First-principles data

Formula, Space group, System, Method, Remark, Result, experiment
C14 MgZn2, -, -, GGA-PBE, -, density of states within about 0.4 eV of the Fermi level 0.232 states/eV per atom, -
Ti2Cl3Br3, R3, "sheet, 2 layers", optB88-vdW, -, magnetic moment 0.25 μB/atom, -
trigonal YSc2N3, "P-3m1, no. 164", -, vdW-DF, -, density of states within about 0.4 eV of the Fermi level 0.032 states/eV per atom, -
monoclinic Ba2LaNbO6, "C2/m, no. 12", "(010) slab, film 6.1 angstroms in thickness", GGA-PBE, -, mean distance to the nearest neighbour 2.147 Å; distance between the film's outermost nuclei 5.019 Å; shortest distance between two atoms 1.840 Å, -
rutile TiO2, P42/mnm, "(110) surface, 9.7 Å film", PW91, doubtful: it includes the strain energy of another functional's geometry, surface energy 0.72 J/m2, "TiO2 (rutile, P42/mnm): mean surface energy = 2.2 J/m² (anhydrous surface)"
tetragonal YCo2Ge2, "I4/mmm, no. 139", "In_Ge, 1 out of 10", rev-vdW-DF2, "doubtful: the average over energy may be far from the value at the Fermi level itself, and can even change the other way", density of states within about 0.4 eV of the Fermi level 0.651 states/eV per atom, -
tetragonal YTi2Ga4, "I4/mmm, no. 139", "(101) slab, film 4.2 angstroms in thickness", LDA, -, surface energy 1.70 J/m2, -
PtCu2Al2, C2/m, "(001) surface, 13.4 Å film", GGA-PBEsol, -, work function 3.86 eV, -
defect chalcopyrite CdGa2S4, I-4, -, GGA-PBEsol, -, lattice constant a 5.517 Å; lattice constant c 10.18 Å; density 4.073 g/cm³; mean distance to the nearest neighbour 2.319 Å; mean distance from Ga to its 4 nearest neighbours 2.285 Å, "a = 5.576, c = 10.074 Å (diffraction), density = 4.03 g/cm³ (defect chalcopyrite)"
orthorhombic MgHg3ZnTe5, "Imm2, no. 44", -, optB88-vdW, doubtful: it includes the strain energy of another functional's geometry, formation energy -0.33 eV/atom, -
tetragonal FeNiTlS2, "I-4m2, no. 119", "(100) slab, film 3.7 angstroms in thickness", GGA-PBE, not the ground state; doubtful: it includes the strain energy of another functional's geometry, surface energy 0.41 J/m2, -
orthorhombic TiTaSi4, "Pmma, no. 51", -, LDA, -, volume 14.1 Å³/atom, -
trigonal VSi3C4, "P3m1, no. 156", "Va_Si× (site 2 of 3), 32 atoms per supercell, pure elements as reference", r²SCAN, doubtful: it includes the strain energy of another functional's geometry, formation energy 6.13 eV, -
trigonal Si2SbAs3O14, "P3, no. 143", -, SevenNet-0 (machine-learned potential), -, formation energy -1.54 eV/atom, -
rhombohedral ordered Ge0.5Si0.5C, "R3m, no. 160", "(11-20) slab, H-terminated 9.5 Å slab", GGA-PBEsol, -, calculated band gap 2.03 eV, -
rhombohedral AlIr, "R-3m, no. 166", "Al_Ir×, Al-rich environment, 32 atoms per supercell", PET-MAD-S 1.6 (machine-learned potential), -, formation energy -0.24 eV, -
rhombohedral Hf2Zr2N3, "R3m, no. 160", "C_N (next to 6 Hf), 1 out of 12", GGA-PBE, doubtful, density of states within about 0.4 eV of the Fermi level 0.432 states/eV per atom, -
orthorhombic Y2Sc3AlN6, "Pmmm, no. 47", -, PET-OMat-S (machine-learned potential), -, volume 12.3 Å³/atom, -
rhombohedral Hf3Sn3N8, "R-3m, no. 166", "Vac_Sn× (6-fold site), 28-atom supercell", GGA-PBEsol, "doubtful: the moment doesn't fit the electron count, so bands are partly filled on this k-mesh", net spin moment of the cell 3.558 μB; largest spin moment on one atom 0.267 μB, -
C54 TiGe2, -, "(001) slab, film 4.4 angstroms in thickness", GGA-PBEsol, -, work function 3.99 eV, -
CdZn4STe4, Imm2, "(100) surface, 8.7 Å film", PET-MAD-S 1.6 (machine-learned potential), -, surface energy 0.35 J/m2, -
rhombohedral ZnAl, "R-3m, no. 166", "(11-20) slab, film 4.3 angstroms in thickness", GGA-PBE, -, calculated band gap 0.00 eV, -
monoclinic Si5C3Ge2, "Cm, no. 8", -, optB88-vdW, doubtful: it includes the strain energy of another functional's geometry, formation energy 0.20 eV/atom, -
low cristobalite (SiO2), -, "Vac_Si×, O-rich environment, 24 atoms per supercell", MACE-MPA-0 (machine-learned potential), -, formation energy 7.04 eV, -